Calculated properties

sphalerite-type CdSe by revTPSS → polycrystalline shear modulus G 13.9 GPa, isotropic Young's modulus 38.1 GPa, isotropic transverse contraction ratio 0.367, C11 58.0 GPa, C12 42.4 GPa, C13 42.4 GPa; vs experiment: CdSe (F-43m): Young's modulus = 53 GPa (film, on GaSb (211)B substrate, nanoindentation); CdSe (P63mc): shear modulus = 15.3 GPa, Poisson's ratio = 0.38 (polycrystal, 295 K, from pulse-echo speeds of sound)